PBE+U run on CoLi2F5 (space group C2/c, no. 15) finished: a-axis lattice constant = 10.09 angstrom, b = 5.129 angstrom, c lattice constant = 7.154 angstrom, interaxial angle β in the conventional cell = 112.5 degrees
GGA-PBE run on Cr12Nd2AsP6 (space group Pm, no. 6) finished: a-axis lattice constant = 9.555 angstrom, b = 3.722 angstrom, c lattice constant = 9.576 angstrom, interaxial angle β in the conventional cell = 119.7 degrees
GGA-PBE run on VErB4 (space group Pbam, no. 55) finished: a-axis lattice constant = 5.981 angstrom, b = 11.58 angstrom, c lattice constant = 3.419 angstrom; vs observed: a = 5.971, b = 11.56, c = 3.44 Å (polycrystal, powder X-ray diffraction, on the paper's own axes)
GGA-PBEsol run on GaB2N3 (space group Imm2, no. 44), -1.6% (001) biaxial strain finished: a-axis lattice constant = 2.680 angstrom, b = 8.100 angstrom, c lattice constant = 4.005 angstrom, ρ = 5.094 g/cc, average distance from each atom to its closest neighbor = 1.610 angstrom, d_min(N–first shell) = 1.544 angstrom
GGA-PBEsol run on Pb6O (space group P-31c) finished: a-axis lattice constant = 6.066 angstrom, c lattice constant = 11.62 angstrom, ρ = 11.29 g/cc, average distance from each atom to its closest neighbor = 2.534 angstrom, d_min(O–first shell) = 2.534 angstrom, largest O–ligand distance in the first coordination shell = 2.534 angstrom
PBE+D3(BJ) run on ordered WS0.75Se1.25 (space group P3m1, no. 156), -2% (0001) biaxial strain finished: a-axis lattice constant = 3.167 angstrom, c lattice constant = 25.25 angstrom, ρ = 9.288 g/cc, average distance from each atom to its closest neighbor = 2.462 angstrom, d_min(Se–first shell) = 2.517 angstrom, largest Se–ligand distance in the first coordination shell = 2.525 angstrom
LDA run on Hf2ZrNbO8 (space group Pmm2), +2.4% biaxial strain in the (010) plane finished: a-axis lattice constant = 3.611 angstrom, b = 3.464 angstrom, c lattice constant = 10.32 angstrom, ρ = 8.610 g/cc, average distance from each atom to its closest neighbor = 2.035 angstrom, d_min(Hf–first shell) = 2.029 angstrom
r²SCAN run on SnIn3Cu2Au2 (space group Pmm2, no. 25), +2% (010) biaxial strain finished: a-axis lattice constant = 3.784 angstrom, b = 4.040 angstrom, c lattice constant = 10.34 angstrom, ρ = 10.34 g/cc, average distance from each atom to its closest neighbor = 2.697 angstrom, d_min(Cu–first shell) = 2.645 angstrom
GGA-PBE run on NiPtSi2 (space group Pmc21, no. 26), -1.5% (100) biaxial strain finished: a-axis lattice constant = 3.532 angstrom, b = 5.774 angstrom, c lattice constant = 5.328 angstrom, ρ = 9.473 g/cc, average distance from each atom to its closest neighbor = 2.328 angstrom, d_min(Si–first shell) = 2.305 angstrom
GGA-PBE run on ordered Hf0.5Ti0.5N (space group Pmmn, no. 59), +0.75% (001) biaxial strain finished: a-axis lattice constant = 3.148 angstrom, b = 4.447 angstrom, c lattice constant = 6.199 angstrom, ρ = 9.733 g/cc, average distance from each atom to its closest neighbor = 2.178 angstrom, d_min(Hf–first shell) = 2.193 angstrom
GGA-PBEsol run on GaBP2 (space group R3m, no. 160), -0.5% axial strain in the [0001] direction finished: a-axis lattice constant = 3.512 angstrom, c lattice constant = 17.50 angstrom, ρ = 3.797 g/cc, average distance from each atom to its closest neighbor = 2.065 angstrom, d_min(B–first shell) = 1.951 angstrom, largest B–ligand distance in the first coordination shell = 2.113 angstrom
GGA-PBEsol run on ZrSi2O6 (space group C222, no. 21), under an applied pressure of 3 GPa finished: a-axis lattice constant = 5.142 angstrom, b = 9.783 angstrom, c lattice constant = 5.969 angstrom, ρ = 2.692 g/cc, average distance from each atom to its closest neighbor = 1.649 angstrom, average distance from the Zr site to its 4 nearest neighbors = 1.936 angstrom
r²SCAN run on ScMg2PO2 (space group I4/mmm, no. 139), under an applied pressure of 4 GPa finished: a-axis lattice constant = 3.807 angstrom, c lattice constant = 10.87 angstrom, ρ = 3.298 g/cc, average distance from each atom to its closest neighbor = 2.132 angstrom, d_min(O–first shell) = 1.992 angstrom, largest O–ligand distance in the first coordination shell = 2.131 angstrom
GGA-PBE run on ordered Sn0.5Si0.5O2 (space group I-4, no. 82) finished: a-axis lattice constant = 5.324 angstrom, c lattice constant = 7.840 angstrom, ρ = 3.150 g/cc, average distance from each atom to its closest neighbor = 1.694 angstrom
GGA-PBE run on NiSn3P4 (space group I-42m), at 4 GPa finished: a-axis lattice constant = 5.625 angstrom, c lattice constant = 11.29 angstrom, ρ = 5.007 g/cc, average distance from each atom to its closest neighbor = 2.304 angstrom, average distance from the Sn site to its 4 nearest neighbors = 2.546 angstrom
r²SCAN run on CsCl-type CsBr (space group Pm-3m, no. 221), under an applied pressure of 1 GPa finished: a-axis lattice constant = 4.246 angstrom, ρ = 4.617 g/cc, average distance from each atom to its closest neighbor = 3.677 angstrom, d_min(Cs–first shell) = 3.677 angstrom, largest Cs–ligand distance in the first coordination shell = 3.677 angstrom, volumetric strain = -5.418 %; vs observed: CsBr (CsCl type (B2), Pm-3m) at ambient pressure: a = 4.29 Å (298 K); CsBr (CsCl type, Pm-3m) at ambient pressure: density = 4.43 g/cm³
GGA-PBE run on white tin (Sn), +1.5% (001) biaxial strain finished: a-axis lattice constant = 6.021 angstrom, c lattice constant = 3.193 angstrom, ρ = 6.813 g/cc, average distance from each atom to its closest neighbor = 3.114 angstrom, d_min(Sn–first shell) = 3.114 angstrom, largest Sn–ligand distance in the first coordination shell = 3.193 angstrom; vs observed: unstrained Sn (I41/amd): density = 7304 kg/m³ (293 K); unstrained Sn (body-centred tetragonal, I41/amd): a = 5.83 Å (298 K)
GGA-PBE run on CuAu-ordered GaAs0.5Sb0.5 finished: a-axis lattice constant = 4.229 angstrom, c lattice constant = 5.978 angstrom, ρ = 5.220 g/cc, average distance from each atom to its closest neighbor = 2.561 angstrom, d_min(Sb–first shell) = 2.650 angstrom, largest Sb–ligand distance in the first coordination shell = 2.650 angstrom
GGA-PBEsol run on Pb3Si5C4 (space group P3m1, no. 156), under an applied pressure of 4 GPa finished: a-axis lattice constant = 3.309 angstrom, c lattice constant = 20.57 angstrom, ρ = 6.897 g/cc, average distance from each atom to its closest neighbor = 2.047 angstrom, d_min(C–first shell) = 1.625 angstrom, largest C–ligand distance in the first coordination shell = 1.835 angstrom
r²SCAN run on CsW3Cl9 (space group P-3), -0.8% biaxial strain in the (0001) plane finished: a-axis lattice constant = 9.576 angstrom, c lattice constant = 8.636 angstrom, ρ = 4.860 g/cc, average distance from each atom to its closest neighbor = 2.508 angstrom, d_min(Cs–first shell) = 3.464 angstrom, largest Cs–ligand distance in the first coordination shell = 3.470 angstrom
GGA-PBE run on Pb3NiP4 (space group I-42m, no. 121), under an applied pressure of 4 GPa finished: a-axis lattice constant = 5.791 angstrom, c lattice constant = 11.67 angstrom, ρ = 6.827 g/cc, average distance from each atom to its closest neighbor = 2.341 angstrom
GGA-PBEsol run on Y3ReB7 (space group Cmcm), -0.8% biaxial strain in the (001) plane finished: a-axis lattice constant = 3.473 angstrom, b = 15.56 angstrom, c lattice constant = 9.338 angstrom, ρ = 6.956 g/cc, average distance from each atom to its closest neighbor = 2.070 angstrom, d_min(B–first shell) = 1.762 angstrom; vs observed: Y3ReB7 (Cmcm): a = 3.525, b = 15.8, c = 9.366 Å (diffraction, on the paper's own axes)
PBE+D3(BJ) run on SnCuO2 (space group P4mm, no. 99) finished: a-axis lattice constant = 3.859 angstrom, ρ = 5.885 g/cc, average distance from each atom to its closest neighbor = 2.035 angstrom, d_min(Cu–first shell) = 1.962 angstrom, largest Cu–ligand distance in the first coordination shell = 1.962 angstrom
LDA run on NiPd (space group R-3m, no. 166) finished: a-axis lattice constant = 2.630 angstrom, c lattice constant = 12.39 angstrom, ρ = 11.09 g/cc, average distance from each atom to its closest neighbor = 2.563 angstrom
GGA-PBE run on AlGa2NSb2 (space group I-4m2, no. 119) finished: a-axis lattice constant = 3.979 angstrom, c lattice constant = 17.38 angstrom, ρ = 5.116 g/cc, average distance from each atom to its closest neighbor = 2.398 angstrom, d_min(Sb–first shell) = 2.617 angstrom, largest Sb–ligand distance in the first coordination shell = 2.654 angstrom
GGA-PBE run on Co4B3 (space group C2/c, no. 15), +0.5% axial strain in the [001] direction finished: a-axis lattice constant = 6.294 angstrom, b = 4.894 angstrom, c lattice constant = 7.685 angstrom, ρ = 7.665 g/cc, average distance from each atom to its closest neighbor = 1.965 angstrom, d_min(Co–first shell) = 2.004 angstrom
GGA-PBEsol run on ScInAlGaN4 (space group P2/m) finished: a-axis lattice constant = 5.326 angstrom, b = 3.087 angstrom, c lattice constant = 5.365 angstrom, ρ = 6.243 g/cc, average distance from each atom to its closest neighbor = 2.134 angstrom, interaxial angle β in the conventional cell = 109.5 degrees
r²SCAN run on cubic HfO2 (space group Fm-3m, no. 225), under an applied pressure of 3 GPa finished: a-axis lattice constant = 5.016 angstrom, ρ = 11.08 g/cc, average distance from each atom to its closest neighbor = 2.172 angstrom, d_min(O–first shell) = 2.172 angstrom, largest O–ligand distance in the first coordination shell = 2.172 angstrom, volumetric strain = -1.050 %; vs observed: HfO2 (cubic fluorite, Fm-3m) at ambient pressure: a = 5.08 Å; HfO2 (cubic, Fm-3m) at ambient pressure: density = 10.43 g/cm³
PBE+D3(BJ) run on Sn2TaSe6 (space group P-3m1, no. 164), +3% (0001) biaxial strain finished: a-axis lattice constant = 3.820 angstrom, c lattice constant = 17.79 angstrom, ρ = 6.589 g/cc, average distance from each atom to its closest neighbor = 2.707 angstrom, d_min(Se–first shell) = 2.669 angstrom, largest Se–ligand distance in the first coordination shell = 2.726 angstrom
GGA-PBEsol run on ordered Ga0.25In0.25Al0.5N (space group P4/mmm, no. 123) finished: a-axis lattice constant = 3.040 angstrom, c lattice constant = 8.532 angstrom, ρ = 6.203 g/cc, average distance from each atom to its closest neighbor = 2.039 angstrom, d_min(N–first shell) = 1.999 angstrom, largest N–ligand distance in the first coordination shell = 2.267 angstrom
PBE+D3(BJ) run on BiSbTe3 (space group Cm, no. 8) finished: a-axis lattice constant = 15.38 angstrom, b = 4.277 angstrom, c lattice constant = 9.637 angstrom, ρ = 7.495 g/cc, average distance from each atom to its closest neighbor = 2.944 angstrom, interaxial angle β in the conventional cell = 94.21 degrees
GGA-PBEsol run on BaSc2TiO6 (space group Imm2) finished: a-axis lattice constant = 5.952 angstrom, b = 7.724 angstrom, c lattice constant = 5.468 angstrom, ρ = 4.903 g/cc, average distance from each atom to its closest neighbor = 1.981 angstrom